First-principles data

r²SCAN gives TiMoCAs in P63mc a volume of 13.2 Å³/atom.
PBEsol gives MnAu2 in I4/mmm a volume of 16.0 Å³/atom.
r²SCAN+rVV10 gives orthorhombic NiCu in Pmma, #51 a volume of 10.8 Å³/atom.
HISS gives orthorhombic Sn4SSe2Te in Cmmm, #65 a volume of 27.5 Å³/atom.
rev-vdW-DF2 predicts that cubic Zr4C3N in Pm-3m, #221 has a volume of 12.9 Å³/atom.
PET-OMAD-S (machine-learned potential) predicts that orthorhombic Cd4SnTe5 in Immm, #71 has a volume of 27.6 Å³/atom.
AM05 gives rhombohedral InGa2AlSb4 in R3m, #160 a volume of 30.5 Å³/atom.
MACE-MPA-0 (machine-learned potential) predicts that orthorhombic TaNb2Ti2Mo in Cmmm, #65 has a volume of 17.3 Å³/atom.
PBEsol gives monoclinic Rb2Li2PtO4 in C2/m, #12 a volume of 12.8 Å³/atom.
PBEsol predicts that AlNbO4 in I-4m2 has a volume of 11.4 Å³/atom.
PET-OMAD-S (machine-learned potential) predicts that monoclinic RbBiO2 in C2/c, #15 has a volume of 21.0 Å³/atom.
HSE06 predicts that CsGeFBr2 in P21/m has a volume of 32.3 Å³/atom.
PBEsol gives L10 PtMn (+0.75% equibiaxial strain in (110)) a volume of 14.0 Å³/atom. When unstrained PtMn (P4/mmm) is measured, the volume is 14.66 Å³/atom (diffraction).
PET-OMat-S (machine-learned potential) gives trigonal Au2ZrP2 in P-3m1, #164 a volume of 18.6 Å³/atom.
PET-OMat-S (machine-learned potential) predicts that monoclinic CaEuSn4 in P2/m, #10 has a volume of 30.9 Å³/atom.
MS1 predicts that monoclinic InAlB2N4 in Pm, #6 (uniaxial [001] strain of -2.25%) has a volume of 9.0 Å³/atom.
PBEsol predicts that Cu2ZnSnS2Se2 in Fmm2 has a volume of 21.0 Å³/atom.
BEEF-vdW gives orthorhombic Mg2MnHf3Ir6 in Immm, #71 a volume of 16.3 Å³/atom.
LDA gives SC16 GaAs (uniaxial [001] strain of +3%) a volume of 20.7 Å³/atom. In experiments on unstrained GaAs (F-43m), the volume is 22.59 Å³/atom (diffraction).
Stillinger-Weber (force field) gives monoclinic Zn2CdHgS3Se in Pm, #6 (-2.4% equibiaxial strain in (001)) a volume of 22.5 Å³/atom.
r²SCAN gives triclinic CsGeTeS2 in P1, #1 a volume of 36.1 Å³/atom.
r²SCAN gives PdPtH6 in R-3 (-0.8% biaxial strain in the (10-10) plane) a volume of 8.5 Å³/atom.
PBEsol predicts that rhombohedral Ba2BiSbO6 in R-3, #148 has a volume of 15.6 Å³/atom. In the lab, it shows a volume of 15.66 Å³/atom (diffraction).
r²SCAN gives cubic MgHfPd2 in Fm-3m, #225 a volume of 17.0 Å³/atom.
r²SCAN predicts that orthorhombic PtPbS in Pca2_1, #29 has a volume of 20.6 Å³/atom.
optB88-vdW gives orthorhombic ZrMoS4 in Pmmn, #59 (uniaxial [100] strain of +3.6%) a volume of 20.4 Å³/atom.
PBEsol predicts that RuCu2 in Cmcm has a volume of 12.2 Å³/atom.
LDA predicts that tetragonal Mg3ZnO4 in P4/mmm, #123 (uniaxial [100] strain of -1.5%) has a volume of 9.0 Å³/atom.
PBEsol predicts that tetragonal Nb2Co in I4/mcm, #140 has a volume of 15.1 Å³/atom.
HSE06 gives trigonal InAlBP3 in P3m1, #156 a volume of 19.1 Å³/atom.
GFN1-xTB (tight binding) gives tetragonal B4P2NSb in P-4m2, #115 a volume of 11.5 Å³/atom.
PBE0 predicts that rhombohedral Ag2PbSnCl6 in R3, #146 has a volume of 29.1 Å³/atom.